crystal, symmetry, case, method, remark, result, observed
RhSrBaO₄, "I4mm, #107", -, PBE, -, theoretical band gap Eg 0.00 eV, -
ordered In₀.₅Ga₀.₅P, "P3m1, #156", -1.5% biaxial strain parallel to (101̄0), HSE06@PBE, -, theoretical band gap Eg 1.31 eV, "unstrained In0.5Ga0.5P (alloy, F-43m): band gap = 1.9 eV (295 K)"
Bi2Sb2Se3Te3, Pm, -0.5% biaxial strain in the (001) plane, PBE+D3(BJ), -, maximum first-shell Bi–neighbour separation r_max 3.150 Å; strain perpendicular to the (001) plane 0.569 %, -
PtIr, "R3̄m, #166", -, PBE, -, volume per atom 15.0 A^3/atom, -
aluminum, -, -, PBE+D3, -, DOS within ~0.2 eV of EF 0.375 states/eV per atom; mean carrier speed at the Fermi energy 14.93 10⁵ m/s, -
WMo3, P2/m, +1.5% uniaxial strain along [100], PBE, -, volume per atom 16.0 A^3/atom, -
ordered Sc₀.₆Al₀.₄N, "C2/m, #12", -, PBEsol, -, hole effective mass (harmonic mean over directions) 0.412 mₑ, -
niobium phosphide, "Fm3̄m, #225", -, PET-OMAD-S (machine-learned potential), -, G_VRH 50.33 GPa; Hill Young's modulus EH 138.0 GPa; relative energy E_rel (reference: I41md structure) 422.3 meV/atom; Poisson's ratio (Voigt–Reuss–Hill average) 0.371; longitudinal acoustic velocity (polycrystalline average) 6.172 km/s; S-wave velocity of the polycrystalline material 2.791 km/s, -
NbMoN2, P-3m1, -, PBEsol, -, DOS within ~0.2 eV of EF 0.382 states/eV per atom; mean carrier speed at the Fermi energy 6.200 10⁵ m/s, -
magnesia, "P4₂/mnm, #136", +1% strain applied along the [001] axis, LAK, -, hole effective mass (harmonic mean over directions) 2.012 mₑ; E(ε) − E(0) 0.471 meV/atom; axial stress under uniaxial loading (tensile positive) 1.417 GPa, -
SnMgO₂, "P3m1, #156", cell parameters taken from MgZnO₂, PBEsol, -, DOS within ~0.4 eV of EF 0.147 states/eV per atom, -
Hf2ZrTiO8, C222, -, LDA, doubtful: it includes the strain energy of another functional's geometry, E_form -3.90 eV per atom, -
B₂TaNbO₈, "I4̄m2, #119", -1% strain applied along the [110] axis, LDA, -, average lateral strain 0.328 %, -
NiCo₂Ir, "P3m1, #156", -, MACE-MPA-0 (machine-learned potential), -, volume per atom 12.1 A^3/atom, -
CuAgEu₂Sb₂, "P6̄m2, #187", -, PBEsol, -, volume per atom 24.2 A^3/atom, -
NiFe₂MnB₂, "Fmm2, #42", -, PBEsol, -, volume per atom 8.7 A^3/atom, -
NbTaY₂O₈, "C2, #5", "under uniaxial strain of +1.5% in the [001] direction, other dimensions fixed", PBEsol, -, lowest optical phonon frequency at Γ (imaginary shown as negative) 120.2 1/cm, -
Pd2Ge, Pnma, -, PBEsol, -, density 10.63 g/cm^3; average nearest-neighbour interatomic distance 2.452 Å; unit-cell parameter a 6.390 Å; b 3.719 Å; length of lattice vector c 7.505 Å; ⟨d⟩ from the Pd site to its 13 NNs 2.864 Å, "Pd2Ge (Fe2P type, P-62m): density = 10.69 g/cm³ (X-ray density)"
zinc-blende Si₀.₅Ge₀.₅, -, -, LAK, -, G_VRH 65.44 GPa; Hill Young's modulus EH 154.6 GPa; elastic stiffness constant C11 147.9 GPa; elastic stiffness constant C12 47.30 GPa; elastic stiffness constant C44 78.04 GPa, -
WTaSe₄, -, two-dimensional (2D) nanosheet, PBE, -, DOS within ~0.2 eV of EF 0.545 states/eV per atom, -
InAg₃, "P3̄m1, #164", +2.4% biaxial strain parallel to (0001), LAK, -, DOS within ~0.2 eV of EF 0.299 states/eV per atom; avg. in-plane stress (+ = tension) 2.138 GPa, -
ordered GaSe₀.₇₅S₀.₂₅, "P6̄m2, #187", -, PBE+D3(BJ), -, theoretical min. direct gap 0.782 eV, -
silver sulfide bromide, "R32, #155", -, r2SCAN, -, density 6.319 g/cm^3; average nearest-neighbour interatomic distance 2.567 Å; unit-cell parameter a 6.858 Å; length of lattice vector c 8.431 Å; shortest distance between silver and a neighbouring atom 2.496 Å, -
ordered Cd₀.₅Zn₀.₅Te, "P3m1, #156", -, PBE, without LO-TO splitting, ω_max(Γ) 163 1/cm, -
CsCl-type thorium monoarsenide, -, -, PBEsol, without LO-TO splitting, ω_max(Γ) 147 1/cm, -
AlNaTe₂, "I4/mcm, #140", "under uniaxial strain of +4.5% in the [100] direction, other dimensions fixed", PBEsol, -, electron band mass 0.29 mₑ, -
zirconium nitride bromide, -, "two-dimensional (2D) nanosheet, cell parameters taken from ZrNCl", PBEsol, -, ionization energy 6.21 eV, -
Cu₂AgCo, "Pmm2, #25", -0.8% strain applied along the [001] axis, LDA, -, DOS within ~0.2 eV of EF 0.904 states/eV per atom; mean carrier speed at the Fermi energy 2.878 10⁵ m/s; spin polarization near the Fermi level -60.35 %; maximum spin magnetic moment on a single atom 1.424 μ_B, -
rhodium germanide, "Pnma, #62", shear strain of +3.6% between the [001] and [010] directions, PBEsol, -, DOS within ~0.2 eV of EF 0.479 states/eV per atom, -
MoW₃S₂Se₆, "P3m1, #156", "under biaxial strain of +1.6% in the (0001) plane, other dimensions fixed", LDA, doubtful: the gap is so narrow that the bands may be inverted, electron band mass 0.69 mₑ, -
CsRbSn2I6, P4/mmm, -, PBEsol, -, E_form -1.09 eV per atom, -
B1 aluminum nitride, -, -, HSE03, -, theoretical min. direct gap 6.934 eV, "AlN (F-43m): smallest direct gap = 5.93 eV (film, spectroscopic ellipsometry)"